DFT results

Within rev-vdW-DF2, a two-dimensional (2D) nanosheet of SnMoSe3Te [Pm] (2L) (remark: doubtful) is found to have a WF of 5.50 eV. Within MACE-MPA-0 (machine-learned potential), a neutral interstitial nitrogen atom (N_i) in SrCu3 [C2/m] (Sr-rich limit, 36-atom supercell) is found to have a formation energy E_f of -0.13 eV. In substituting for Sn in Ta5VSn2 [P-4m2] (1 in 8) was studied in MS1, where its density of electronic states g(E) within roughly 0.4 eV on either side of the Fermi level equals 1.068 states/eV per atom. Within HSE12, monoclinic ZnAs2 is found to have a theoretical Eg^dir of 1.167 eV. In the lab, ZnAs2 (P21/c) shows a band gap of 1.05 eV (monoclinic, exciton optical spectroscopy).